compound  space group  case  method  result  expt.
W3MoSi8  Cmmm  -  GGA-PBE  length of lattice vector a 4.563 angstrom; b-axis lattice constant 7.869 angstrom; c-axis length 9.124 angstrom  -
ordered ZnSe0.5Te0.5  R3m, no. 160  neutral V_Se center, 28-atom cell  PBE0@PBE  calculated largest Eg near the Fermi energy 2.709 eV; calculated energy separation between the highest filled and lowest empty states 2.709 eV  undoped ZnSe0.5Te0.5 (alloy, F-43m): band gap = 2.3 eV
Ge2SSe  P21/m  sheet, 2 layers  rVV10  ionization potential 4.90 eV  Ge2SSe (alloy, Pnma): ionisation energy = 5.6 eV (XPS)
ordered AlP0.5As0.5  R3m, no. 160  -  PBE0@PBE  calculated largest Eg near the Fermi energy 2.929 eV; calculated energy separation between the highest filled and lowest empty states 2.929 eV  -
ordered Ge1.5Si1.5N4  P-6, no. 174  Bi_Ge center, 1 in 6  GGA-PBEsol  calculated largest Eg near the Fermi energy 1.069 eV; calculated energy separation between the highest filled and lowest empty states 0.000 eV  -
(110) B2 AgLi surface  -  11.2 Å film  PET-OMat-S (machine-learned potential)  γ_surf 0.60 J/m2  -
gold dioxide (AuO2)  I41/amd, no. 141  (001) facet, 7.1 Å film  SevenNet-l3i5 (machine-learned potential)  γ_surf 1.16 J/m2  -
(100) alpha-moly disilicide surface  -  4.8 Å film  GGA-PBEsol  density of electronic states g(E) within roughly 0.2 eV on either side of the Fermi level 0.846 states/eV per atom  -
Al3Cu  C2/m, no. 12  neutral V_Cu center, 48-atom cell, Cu-rich  PET-MAD-S 1.6 (machine-learned potential)  defect formation energy 1.03 eV  -
AISe (AgInSe2)  P4/nmm, no. 129  -  GGA-PBEsol  lowest q = 0 optical phonon frequency ν_opt (minus sign if imaginary) 27.22 1/cm  -
(11-20) CuPt-ordered In0.5Ga0.5P surface  -  4.1 Å film  HSE06@PBE  calculated bandgap energy 2.61 eV  bulk In0.5Ga0.5P (CuPt-ordered, R3m): band gap = 1.85 eV (298 K, ordered alloy, smallest gap observed)
Al2InP2As  P3m1, no. 156  -  GGA-PBEsol  formation enthalpy -0.38 eV per atom  -